Computed values

With r²SCAN, we obtain for B3Si [Imma] a computed largest gap near EF of 1.542 eV and a computed energy separation between the highest filled and lowest empty states of 1.542 eV. In experiments on it, the band gap is 2.0 eV (diffuse reflectance).